Crystal, Symmetry, System, Functional, Result, experimental value
Ba2Pt5Pd5, Cmmm, -1.5% biaxial strain in the (001) plane, DFT-PBEsol, lattice constant a 5.342 Å; lattice constant b 9.313 Å; lattice constant c 8.848 Å; density 13.45 g/cm³; mean distance to the nearest neighbour 2.751 Å; shortest distance from Pd to its first shell of neighbours 2.684 Å, -
Se, No. 221, under biaxial strain of +1.2% in the (001) plane, DFT-PBE, volume 23 Å³ per atom, "unstrained Se (P21/c): volume = 29.81 Å³/atom (299 K, diffraction)"